PET-OMat-S (machine-learned potential) gives CsSrBr$_3$ (Pnma) an enthalpy of formation of -2.17 eV atom⁻¹.

PET-OMat-S (machine-learned potential) predicts that InGaNAs (Pmc2$_1$) has a longitudinal wave speed c$_L$ in a polycrystal of 4.500 km s⁻¹, an aggregate shear-wave velocity V$_S$ of 2.291 km s⁻¹ and an elastic-constant Debye temperature T$_D$ of 285.1 K.

DFT-LDA predicts that neutral interstitial O in ZrTaB$_4$ (P6/mmm) (24 atoms per supercell) has an electronic density of states near the Fermi level (within about 0.4 eV) of 0.210 states/eV per atom.

r²SCAN gives Zr$_3$Ag (P4/mmm) (biaxially strained by -1% in the (001) plane) an electronic density of states near the Fermi level (within about 0.4 eV) of 1.209 states/eV per atom.

GGA-PBE predicts that LaY$_3$Zr$_4$O$_{14}$ (R$\bar{3}$m) has an electron effective mass m* of 0.76 m0.

GGA-PBEsol gives a Mg-on-Al substitution (next to 3 As and 1 P) in ordered AlP$_{0.5}$As$_{0.5}$ (R3m) (1-in-14 replacement) a substitutional energy of 1.06 eV.

GGA-PBEsol gives LiAg$_3$H$_4$F$_8$ (R$\bar{3}$m) an elastic stiffness coefficient c$_{44}$ of 3.56 GPa and a formation energy referenced to the R$\bar{3}$m phases of AgHF$_2$ and LiHF$_2$ of 14.61 meV/atom.

r²SCAN predicts that ordered Ga$_{0.5}$Al$_{0.5}$P$_{0.75}$As$_{0.25}$(010) surface (Cm) (film thickness 7.9 Å) has a surface energy σ of 0.91 J/m2.

In experiments on Li2PbGeS4 (I-42m), a = 6.522, c = 7.76 Å (tetragonal, 173 K) and the density is 4.244 g/cm³ (tetragonal, 173 K, calculated from X-ray cell). r²SCAN predicts that Li2PbGeS4 (I-42m) has a unit-cell edge length a of 6.518 Å, a lattice parameter c of 7.864 Å, a density of 4.194 g/cm^3, a nearest-neighbor distance averaged over all atoms of 2.382 Å and a minimum distance between any two atoms of 2.216 Å.

GGA-PBEsol predicts that GeSi$_3$C$_3$Sn(11$\bar{2}$0) surface (R3m) (film thickness 8.4 Å) has a surface energy σ of 1.11 J/m2.

PBE0@PBE predicts that CaCdF$_4$(100) surface (Pmmn) (film thickness 5.8 Å) has a calculated lowest direct band-gap energy E$_{dir}$ of 6.500 eV.

PET-OMAD-S (machine-learned potential) gives InGa$_6$As$_2$Sb$_5$ (R3m) an enthalpy of formation of -0.15 eV atom⁻¹.

GGA-PBEsol gives a (100) film of TaAl3 (about 8 Å thick) a calculated energy gap of 0.00 eV.

PBE+D3(BJ) predicts that the (001) surface of θ-Al2O3 (C2/m) (16.4 Å film) has an IP of 6.77 eV.

revPBE predicts that MnP-type NiSi(001) surface (Pnma) (film thickness 5.5 Å) (remark: doubtful: it includes the strain energy of another functional's geometry) has a surface energy σ of 1.96 J/m2.

GGA-PBE gives a neutral O interstitial in SiGe (Pm) (32-atom cell, Ge-rich) a ΔE$_f$ of -1.90 eV.

DFT-LDA predicts that AlInO$_3$ (C2/m) (remark: doubtful: it includes the strain energy of another functional's geometry) has a formation energy referenced to the C2/m phases of In$_2$O$_3$ and Al$_2$O$_3$ of 0.409 meV/atom.

WC predicts that LaMnRuSi$_2$(100) surface (I$\bar{4}$m2) (film thickness 8.1 Å) has an electron work function of 3.61 eV.

r²SCAN gives Li$_4$AsP$_3$Se$_8$ (Cm) a volume per atom of 22.0 A^3/atom.

In the lab, CaMnBi2 (P4/nmm) shows a volume of 28.05 Å³/atom (diffraction). PET-OMat-S (machine-learned potential) gives CaMnBi$_2$ (P4/nmm) (remark: not the ground state) a volume per atom of 27.9 A^3/atom.

Stillinger-Weber (force field) predicts that ordered ZnS$_{0.5}$Te$_{0.5}$ (R3m) has a volume per atom of 24.3 A^3/atom.

GGA-PBEsol predicts that ordered AlP$_{0.6}$As$_{0.4}$ (R3m) has a unit-cell edge length a of 3.927 Å, a lattice parameter c of 48.10 Å, a density of 2.929 g/cm^3, a nearest-neighbor distance averaged over all atoms of 2.386 Å and a minimum distance between any two atoms of 2.370 Å.

vdW-DF-cx predicts that TiMoN$_2$(10$\bar{1}$0) surface (P$\bar{3}$m1) (film thickness 5.0 Å) (remark: doubtful: it includes the strain energy of another functional's geometry) has a surface energy σ of 2.44 J/m2.

GGA-PBE gives YF$_3$ (Pm$\bar{3}$m) (remark: doubtful) a directionally averaged hole effective mass (harmonic mean) of 4.445 m0.